Calculations on Li2TaSbO6 (R3, no. 146) (at 9 GPa) with HSE06@PBE yield a calculated band gap of 5.06 eV.

Calculations on YScAl2N4 (Cmmm, no. 65) with DFT-r2SCAN yield a calculated band gap of 1.29 eV.

With HSE06@PBE, we obtain for Al4N3P (Pm, no. 6) a calculated band gap of 1.38 eV.

With PW91, we obtain for an ultrathin sheet of ordered W0.5Mo0.5Te2 a calculated band gap of 1.08 eV.

With HSE06@PBE, we obtain for Cd3ZnSe4 (Pm) (at 8 GPa) a calculated band gap of 1.86 eV.

Calculations on Ga2AlAs2Sb (Imm2, no. 44) (under uniaxial strain of -2.25% in the [100] direction, other dimensions fixed) with HSE06@PBE yield a calculated band gap of 1.07 eV.

Calculations on ordered Sn0.5Si0.25Ge0.25O2 (Immm, no. 71) ((001) in-plane biaxial strain of -1.5%) with DFT-PBEsol yield a calculated band gap of 1.81 eV.

With PBE+D3(BJ), we obtain for SnPtSe4 (P-3m1, no. 164) (lattice parameters set to VPtSe4 values) a calculated band gap of 0.00 eV.

Calculations on ZrSi2O6 (C222, no. 21) (at 1.5 GPa) with HSE06@PBE yield a calculated band gap of 6.82 eV.

Calculations on Li3In2 (R-3m, no. 166) with DFT-PBEsol yield a calculated band gap of 0.00 eV.

Calculations on Zn5SSe2Te2 (Imm2) with DFT-PBEsol yield a calculated band gap of 0.98 eV.

Calculations on Sn3GeO8 (Cmmm) (-1% uniaxial strain along [001]) with HSE06@PBE yield a calculated band gap of 2.41 eV.

With optB88-vdW, we obtain for MnBi2Te4 (R-3m) a calculated band gap of 0.66 eV. Experiment gives it a band gap of 0.17 eV (single crystal, 30 K, infrared interband onset).

With GW (G₀W₀@PBEsol), we obtain for HfZr2O6 (I4/mmm, no. 139) a calculated band gap of 5.00 eV.

With vdW-DF-cx, we obtain for Ru3Rh2Al5 (P4/mmm, no. 123) ((100) in-plane biaxial strain of +1%) a calculated band gap of 0.00 eV.

Calculations on an ultrathin sheet of ordered W0.5Mo0.5Se2 with DFT-HSE06 yield a calculated band gap of 2.09 eV.

Calculations on a sheet of Ca2SnSe6O with HSE06@PBE yield a calculated band gap of 2.59 eV.

Calculations on LiAsO2 (P4mm, no. 99) with HSE06@PBE yield a calculated band gap of 2.09 eV.

With GW (G₀W₀@PBE), we obtain for Ba2SnTiO6 (Fm-3m) (at 5 GPa) a calculated band gap of 4.80 eV.

With GLLB-SC, we obtain for ordered W0.5Mo0.5S2 (P-6m2, no. 187) (-2% uniaxial deformation along [1-100]) a calculated band gap of 1.28 eV. Experiment gives unstrained W0.5Mo0.5S2 (alloy, P63/mmc) a band gap of 1.4 eV (photoluminescence at ambient conditions).

Calculations on ordered Ta0.8Nb0.2C (R-3m, no. 166) (-1% uniaxial deformation along [0001]) with DFT-PBE yield a calculated band gap of 0.00 eV.

With HSE06@PBE, we obtain for ordered Mg0.5Zn0.5Se (Cm, no. 8) (-1.2% uniaxial deformation along [001]) a calculated band gap of 2.81 eV.

Calculations on Ag6InPb (P4/mmm, no. 123) with DFT-PBE yield a calculated band gap of 0.00 eV.

With mBJ, we obtain for Hf3Si3N8 (P-6, no. 174) (lattice parameters set to Ge3Si3N8 values) a calculated band gap of 2.17 eV.